| Formula | Space group | Functional | Result | observed |
|---|---|---|---|---|
| tetragonal Sr$_2$PtZn$_3$Ga$_4$ | P$\bar{4}$m2, no. 115 | r2SCAN meta-GGA | shortest Pt–Ga bond length 2.54 Å; shortest Zn–Ga bond length 2.54 Å; shortest Sr–Zn bond length 3.32 Å | - |
| monoclinic C$_{13}$H$_{18}$BF$_4$NO$_2$ | P2$_1$, no. 4 | r2SCAN+rVV10 | magnitude of the N quadrupole coupling constant 0.725 MHz; highest NQR transition frequency for N 0.653 MHz | - |
| hexagonal Sr$_2$IrIn$_3$ | P6$_3$/mmc, no. 194 | r2SCAN meta-GGA | ε$_2$^inter(3 eV) 12; ε$_2$^inter(5 eV) 7.1 | - |
| orthorhombic K$_2$PdTe$_2$ | Immm, no. 71 | r2SCAN+rVV10 | theoretical bandgap 0.63 eV | - |
| cubic Y$_8$Pd$_{24}$Al | Pm$\bar{3}$m, no. 221 | r2SCAN meta-GGA | shear modulus G 50.4 GPa; elastic modulus 135 GPa; ν 0.34; mass density 9.62 g/cm³; bulk modulus of elasticity 138 GPa; universal elastic anisotropy index 0.00 | - |
| cubic double perovskite Sr₂MnWO₆ | - | HSE06 hybrid DFT | largest unsigned sphere-projected magnetic moment among manganese sites 4.17 μB | Sr2MnWO6 (P21/c): ordered moment 4.54 μB (for Mn, 2.4 K, neutron powder diffraction) |
| Ni14PtCu | Amm2 | r2SCAN meta-GGA | magnetic moment at the Pt site 0.26 μB | - |
| ScMnPt6 | P4/mmm | r2SCAN meta-GGA | C$_{11}$ 313 GPa; C$_{12}$ 178 GPa; C$_{13}$ 176 GPa; C$_{33}$ 316 GPa; C$_{44}$ 115 GPa; C$_{66}$ 116 GPa | - |